First-principles data

compound  space group  system  functional  remark  result  experiment
BaPdP  P-6m2  -  r2SCAN+SOC  doubtful  DOS within ~0.4 eV of EF 0.671 states/eV per atom  -
Sn5BiSe6(010) surface  No. 12  18.6 Å thick  r2SCAN+SOC  -  DOS within ~0.2 eV of EF 0.229 states/eV per atom  -
BaZn2Sb2  -  (100) film, about 13 Å thick (on the ordered crystal's own axes), with Hg for the outermost Zn  SOGGA  -  DOS within ~0.2 eV of EF 0.434 states/eV per atom  -
rhombohedral CrCl3  R-3  sheet, 2 layers  r²SCAN  -  ionisation energy 7.38 eV  -
NaHgPbSb  No. 216  -  r²SCAN  -  lattice parameter a 7.696 Å  -
Ta4Co3Ru5Al4  No. 215  -  GGA-PBEsol  -  magnetization M 0.18 μB/atom  -
KCrSeTe  No. 160  -  GGA-PBEsol  -  lowest q = 0 optical phonon frequency ν_opt (minus sign if imaginary) 95.21 1/cm  -
W2Mo2S5Te3  No. 156  antimony atom occupying a tellurium lattice site (Sb_Te) (site 3 of 3), on 1 of 9 sublattice sites  HSE  -  calculated occupied-unoccupied gap 0.000 eV  -
Cd3Hg2ZnTe6  No. 1  -  HSE  -  calculated largest spacing between adjacent energy levels near the Fermi level 0.975 eV; calculated occupied-unoccupied gap 0.975 eV  -
Na2UO4 (sodium monouranate)  No. 55  -  HSE  -  volume per atom 14.0 Å3/atom  Na2UO4 (Pccn): volume 14.49 Å³/atom (diffraction)
InGaO3 II  -  cobalt atom occupying a gallium lattice site (Co_Ga), on 1 of 8 sublattice sites  HSE  doubtful: the run may have ended in a false, metastable or unconverged electronic or spin state  calculated largest spacing between adjacent energy levels near the Fermi level 2.409 eV; calculated occupied-unoccupied gap 2.409 eV; total spin moment per cell 2 μB; maximum spin magnetic moment on a single atom 1.891 μB  undoped InGaO3 (β-Ga2O3 type, C2/m): band gap 3.3 eV (approximate)
Ni4AgCu4Sn3  No. 8  gallium atom occupying a tin lattice site (Ga_Sn) (next to 2 Ag, 6 Cu and 4 Ni), on 1 of 9 sublattice sites  GGA-PBEsol  -  DOS within ~0.4 eV of EF 0.499 states/eV per atom  -